SmPt2Si2 (space group P4/nmm), (101) surface, ending in PtSi over PtSi and PtSi by r2SCAN -> work function 4.98 eV
SrPt2Al (01-12) (space group No. 166), terminated by Pt2Al over Sr by r2SCAN -> work function 3.42 eV
WRu3 (0001) (space group No. 187), terminated by Ru over Ru and W by r2SCAN -> work function 4.77 eV
V2PdPt3 (space group Pmm2), (010) surface, ending in VPdPt over VPt2 by r2SCAN -> work function 4.62 eV
C15 GdFe2 (100) (space group No. 227), terminated by half a layer of Fe over Gd by r2SCAN -> work function 3.10 eV
Th3Si2 (100) (space group No. 127), terminated by half a layer of Th over Si by r2SCAN -> work function 3.30 eV
La2Mg4IrPd (space group Amm2), (100) surface, ending in Mg over LaIr by r2SCAN -> work function 3.27 eV
half-Heusler YAuSn (100), terminated by half a layer of Au over YSn by r2SCAN -> work function 3.70 eV
Heusler Rh2CuSn (100) (space group No. 225), terminated by 2 Rh over CuSn by r2SCAN -> work function 4.24 eV
La2RhAl4Ge2 (103) (space group No. 139), terminated by La over Al by r2SCAN -> work function 2.87 eV
YCoSi2 (space group Cmcm), (110) surface, ending in Y over Si by r2SCAN -> work function 3.26 eV
Pd21Ge8 (100) (space group No. 88), terminated by Ge over Pd by r2SCAN -> work function 4.75 eV
Ho3FeB7 (space group Cmcm), (010) surface, ending in 2 B over Ho by r2SCAN -> work function 3.17 eV
Ni2Si (space group Pnma), (001) surface, ending in Ni over Si by r2SCAN -> work function 4.68 eV [experiment: Ni2Si (Pnma): work function 4.94 eV]
Mg2B24C (001) (space group No. 118), terminated by 2 B over 10 B by r2SCAN -> work function 5.01 eV
tantalum disulfide (TaS2) (space group No. 166), (0001) facet, terminated by S over Ta, S and S by r2SCAN+rVV10 -> work function 5.19 eV [experiment: TaS2 (P63/mmc): work function 5.6 eV]